Computed values

With r2SCANh, we obtain for double perovskite barium indium niobate a static k value of 28. Experiment gives Ba(In0.5Nb0.5)O3 (alloy) a static permittivity of 39 (ceramic, microwave frequency).
Calculations on Rb2MoO4 (C2/m) with r2SCANh yield a static k value of 6.
Calculations on YF3 (P-3c1) with r2SCAN0 yield a static k value of 13. When YF3 (Pnma) is measured, the static permittivity is 8.573 (along a, 295 K, polarized infrared reflectance).
Calculations on Rb2Zn3O4 (C2/c) with r2SCAN meta-GGA yield a static k value of 10.
Calculations on monoclinic double perovskite Sr₂DyTaO₆ with r2SCAN+rVV10 yield a static k value of 26. Experimentally, Sr(Dy0.5Ta0.5)O3 (alloy, perovskite, P21/c) has a static permittivity of 28 (ceramic, microwave frequency).
Calculations on GeSi₇ (R3̄m, #166) with r2SCAN meta-GGA yield a static k value of 12.
Calculations on scheelite-type CaZnF₄ with r2SCAN+rVV10 yield a static k value of 13.
Calculations on Mg6GeO8 (Fm-3m) with HSE06 hybrid DFT yield a static k value of 9.
With HSE06 hybrid DFT, we obtain for Ba₃Sc₂O₆ (I4/mmm, #139) a static k value of 20.
Calculations on Ca₃Ge₉B₃₆C (R3m, #160) with r2SCAN meta-GGA yield a static k value of 11.
Calculations on Ba₂CoO₃ (Immm, #71) with r2SCAN+rVV10, with HSE06's ε∞ yield a static k value of 22.
Calculations on sodium peroxide (P6̄2m, #189) with r2SCAN0 yield a static k value of 5.
With PBE0, we obtain for BaSrDy₄O₈ (Pmc2₁, #26) a static k value of 20.
With r2SCANh, we obtain for HoTiTaO6 (P21/c) a static k value of 21. In experiments on HoTiTaO6 (phase not stated), the static permittivity is 23.1 (ceramic, at microwave frequency).
With r2SCAN meta-GGA, we obtain for aluminum nitride a static k value of 8. Measurements on it find a static permittivity of 8.8 (298 K).
With r2SCAN0, we obtain for K₃Sc(BO₃)₂ (P3̄m1, #164) a static k value of 7.